* tetragonal CdZnTe2 in P-4m2, +1.2% biaxial strain in the (110) plane: PBE direction-averaged hole mass m_h (harmonic mean) 0.166 m₀, elastic strain energy 1.237 meV/atom, mean in-plane stress σ_∥ (positive = tensile) 0.497 GPa
* Mg3Zn2CdS3Se3 in P31m, +1.2% uniaxial strain along [0001]: PBEsol+U direction-averaged hole mass m_h (harmonic mean) 0.362 m₀
* ScIn2GaO6 in P-6m2: r2SCAN (remark: doubtful) direction-averaged hole mass m_h (harmonic mean) 1.767 m₀
* Al4Ga3As7 in R3m, +0.75% shear strain between [1-100] and [0001]: PBE direction-averaged hole mass m_h (harmonic mean) 0.149 m₀, elastic strain energy 0.148 meV/atom, tangential stress 0.269 GPa
* BaNi2V2O8 in R-3: TPSS direction-averaged hole mass m_h (harmonic mean) 3.450 m₀, largest on-site spin moment 1.448 μ_B; vs lab value: ordered moment = 1.55 μB (for Ni, at 8 K, by neutron diffraction, on a powder)
* monoclinic Si2GeO6 in C2, +1% uniaxial strain along [010], other dimensions held: PBE (remark: doubtful) direction-averaged hole mass m_h (harmonic mean) 3.597 m₀
* rhombohedral Sr4PtO6 in R-3c, -1% uniaxial strain along [1-100]: PBEsol (remark: doubtful) direction-averaged hole mass m_h (harmonic mean) 1.453 m₀
* AlGaHfMoO8 in Cm, -1.2% biaxial strain in the (010) plane: PBEsol (remark: doubtful) direction-averaged hole mass m_h (harmonic mean) 6.913 m₀
* α-zirconium nitride bromide, on the lattice of ZrNI: rVV10 direction-averaged hole mass m_h (harmonic mean) 0.903 m₀
* InAlSb2 in R3m, -3% uniaxial strain along [0001]: PBE direction-averaged hole mass m_h (harmonic mean) 0.274 m₀, elastic strain energy 7.192 meV/atom, uniaxial normal stress (compression negative) -2.251 GPa
* RbCuTiN2 in P-4m2: LDA direction-averaged hole mass m_h (harmonic mean) 1.381 m₀
* rhombohedral NaLiTa2O6 in R3, -2% biaxial strain in the (10-10) plane: AM05 direction-averaged hole mass m_h (harmonic mean) 2.683 m₀
* rhombohedral PbSi4C5 in R3m: GFN1-xTB (tight binding) direction-averaged hole mass m_h (harmonic mean) 1.483 m₀, G_Hill 113.5 GPa, Young's modulus E in the Hill approximation 281.3 GPa, C11 348.9 GPa, C12 112.0 GPa
* BaSrHf2O6 in P4/mmm, +1.6% biaxial strain in the (001) plane: PBE (remark: doubtful) direction-averaged hole mass m_h (harmonic mean) 1.293 m₀
* tetragonal AgBS2 in I-42d: PBEsol direction-averaged hole mass m_h (harmonic mean) 0.758 m₀
* HT-clinoenstatite magnesium metasilicate, +1% uniaxial strain along [010]: PBEsol direction-averaged hole mass m_h (harmonic mean) 3.362 m₀, elastic strain energy 0.327 meV/atom, uniaxial normal stress (compression negative) 1.178 GPa